{"compound": "KCl", "space_group": "F-43m", "experiment": "KCl (Fm-3m): volume 30.94 Å³/atom (diffraction)", "method": "PBE", "cell volume per atom [Å³ per atom]": 44}